| Compound | Space group | System | Theory | Remark | Calculated smallest direct gap [eV] | measured |
|---|---|---|---|---|---|---|
| SnSi7 | P-4m2 | on the lattice of GeSi7 | HSE06 | doubtful: the step to a band edge, which was taken from another method's bands, may not hold here | 0.854 | - |
| molybdenum(IV) telluride (MoTe₂) | - | 2D slab | HSEsol | - | 1.746 | - |
| K₃ZnH₅ | I4/mcm | -0.75% biaxial strain parallel to (001) | PBEsol | - | 3.570 | - |
| Ga₃PAsSb | Imm2 | - | HSE06 | - | 1.072 | - |
| BaZnFeH₆ | F-43m | - | HSE06 | - | 2.588 | - |
| defect chalcopyrite zinc selenogallate | - | +3% biaxial strain parallel to (001) | GLLB-SC | - | 2.215 | unstrained ZnGa2Se4 (defect chalcopyrite, I-4): band gap = 2.2 eV (298 K, approximate) |
| scheelite RbO₄I | - | - | MS2 | - | 3.292 | - |
| Sn₂SSe₃ | - | 2D slab | HSE06 | doubtful: the cells may differ in a second way, such as a distortion that only some of them made, so their differences needn't come from the stated change | 1.671 | - |
| zinc(II) selenide (ZnSe) | - | -2% uniaxial deformation along [111] | PBEsol | - | 1.168 | unstrained ZnSe (cubic, F-43m): band gap = 2.8 eV |
| scandium orthotantalate (ScTaO₄) | P2₁ | +1% uniaxial deformation along [100] | PBE | - | 3.201 | - |
| Sc₂AlN₃ | P-3m1 | - | GW (G₀W₀@PBEsol) | - | 3.014 | - |
| BaTiO3 | Amm2 | - | HSE03 | - | 3.732 | BaTiO3 (tetragonal, P4mm): smallest direct gap = 3.13 eV (single crystal, 298 K, from k^2 extrapolation, optical absorption edge) |
| CdSn₅S₆ | Cmm2 | - | rVV10 | - | 0.446 | - |
| SrPbAsI | Pmm2 | - | HSE06@PBE | - | 1.637 | - |
| GaAl₄P₅ | Imm2 | in the unit cell of GaAl₄As₅ | LDA | - | 1.685 | - |
| aluminium hydride (AlH₃) | R-3c | ε_biax = -2.4% in the (0001) plane, all other strains zero | GW (G₀W₀@PBE) | - | 4.567 | unstrained AlH3 (R-3c): optical gap = 3.72 eV (powder, UV-vis diffuse reflectance absorption edge) |
| Ga₂AlN₃ | P3m1 | - | GW (G₀W₀@PBE) | - | 3.821 | Ga2AlN3 (alloy, P63mc): band gap = 4.09 eV (film, photoluminescence peak) |
| In₂GaP₂As | P3m1 | - | rSCAN | - | 0.474 | - |
| SnSSe | Cc | - | PBE0 | - | 3.209 | - |
| YScGa₂O₆ | P-3m1 | - | PBEsol | - | 2.979 | - |
| Na₇LiB₄O₁₀ | P1 | -2% biaxial strain parallel to (001) | TPSS | - | 4.181 | - |
| zinc-blende AlAs | F-43m | at 2 GPa | GW (G₀W₀@PBE) | - | 2.931 | AlAs (zincblende, F-43m) at ambient pressure: smallest direct gap = 3.03 eV (300 K, excitonic gap, high impurity content, photoluminescence) |
| caesium silver antimony bromide (Cs₂AgSbBr₆) | Fm-3m | in the unit cell of Cs₂AgSbI₆ | r2SCAN | - | 2.138 | - |
| WMoO₆ | Cmmm | - | r2SCAN | - | 0.538 | - |
| Pb₄Sn₂Bi₂O₁₃ | Imm2 | - | HSE06@PBE | - | 2.550 | - |
| hafnium zirconate (HfZrO₄) | Pc | - | PBE0@PBE | - | 6.915 | - |
| SrAl₂TiO₆ | P4/mmm | in the unit cell of SrAl₂HfO₆ | TPSS | - | 0.885 | - |
| ScAlN2 | R3m | - | HSE06 | - | 4.441 | - |
| Cu₆TaVSe₈ | P-4m2 | ε_biax = +2% in the (001) plane, all other strains zero | PBEsol | - | 1.036 | - |
| Nowotny–Juza lithium zinc phosphide | - | +1% biaxial strain parallel to (001) | PBEsol | - | 1.506 | - |
| pseudobrookite magnesium dititanate | - | +2.25% [010]/[001] shear strain | PBEsol | - | 2.832 | unstrained MgTi2O5 (pseudobrookite, Cmcm): band gap = 3.4 eV |
| CdSbAlS₄ | I-4 | under 4.5 GPa pressure | PBE | doubtful: the gap is so narrow that the bands may be crossed or inverted | 1.258 | - |